tetragonal Cr2B by LAK -> DOS near EF (about ±0.4 eV) 0.697 states/eV per atom
La2GdPb9 (P-3m1) by HISS -> DOS near EF (about ±0.4 eV) 0.527 states/eV per atom, spin polarisation in the vicinity of the Fermi level 1.99 %, largest local spin magnetic moment μ_spin 7.217 Bohr magnetons, mixing energy relative to GdPb3 and LaPb3 in the Pm-3m structure -1.615 meV/atom
orthorhombic PtCo2NiGe2 (Pmm2, no. 25) by vdW-DF-cx -> DOS near EF (about ±0.4 eV) 1.005 states/eV per atom, spin polarisation in the vicinity of the Fermi level -41.14 %, largest local spin magnetic moment μ_spin 0.803 Bohr magnetons
Zr2WN3 (C2/m) by AM05 -> DOS near EF (about ±0.4 eV) 0.386 states/eV per atom
cubic ordered Mg1.5Zn0.5Si (Pn-3m, no. 224) by r2SCAN+D4 -> DOS near EF (about ±0.4 eV) 0.133 states/eV per atom, mixing energy relative to Mg2Si and Zn2Si in the Fm-3m structure 22.39 meV/atom
monoclinic La2HfZn3In6 (C2/m, no. 12) by WC -> DOS near EF (about ±0.4 eV) 0.456 states/eV per atom
orthorhombic Mo2Ru2CoIrSi6 (Fmm2, no. 42), strained +3.6% in shear between [010] and [001] by HISS -> DOS near EF (about ±0.4 eV) 0.294 states/eV per atom, E(ε) − E(0) 3.243 meV/atom, σ_shear 2.017 GPa
monoclinic Ca2Os2SiGeC (Cm, no. 8) by DFT-PBEsol -> DOS near EF (about ±0.4 eV) 0.360 states/eV per atom, arithmetic mean of the Voigt and Reuss shear moduli 60.08 GPa, Young's modulus E in the Hill approximation 151.1 GPa, maximum zone-centre phonon frequency ω_max of the modelled cell 940.0 cm-1, mixing energy relative to Ca2Os2Ge2C and Ca2Os2Si2C in the C2/m structure -1.702 meV/atom, ν (Hill average) 0.257
cubic RuNi3Si8 (Pm-3m, no. 221), +2.4% (001) biaxial strain by MS-B86bl -> DOS near EF (about ±0.4 eV) 0.236 states/eV per atom
tetragonal ordered MoGe0.5Si1.5 (P4/nmm, no. 129) by HISS -> DOS near EF (about ±0.4 eV) 0.052 states/eV per atom
tetragonal FeAsO4 (I41md, no. 109) by PBEsol+SOC -> DOS near EF (about ±0.4 eV) 0.258 states/eV per atom, largest local spin magnetic moment μ_spin 0.866 Bohr magnetons, max. abs. orbital moment on a single atom 0.022 Bohr magnetons [expt.: FeAsO4 (P21/c): ordered moment 4.01 μB (for Fe, 4.2 K, time-of-flight neutron powder diffraction)]
trigonal Ti3NiCu8 (P-3m1, no. 164) by DFT-r2SCAN -> DOS near EF (about ±0.4 eV) 0.676 states/eV per atom
Ca3MnCuO5 (Imm2) by LDA+SOC -> DOS near EF (about ±0.4 eV) 0.203 states/eV per atom, largest local spin magnetic moment μ_spin 2.995 Bohr magnetons, max. abs. orbital moment on a single atom 0.013 Bohr magnetons
tetragonal InAuCu2Sn8 (I4/mmm, no. 139) by optB86b-vdW -> DOS near EF (about ±0.4 eV) 0.445 states/eV per atom
tetragonal TiNb5Fe4Pd2 (I4/mmm, no. 139) by MS2 -> DOS near EF (about ±0.4 eV) 0.663 states/eV per atom
tetragonal ZnCuO2 (P4/mmm, no. 123) by rev-vdW-DF2 -> DOS near EF (about ±0.4 eV) 0.379 states/eV per atom, maximum zone-centre phonon frequency ω_max of the modelled cell 451.9 cm-1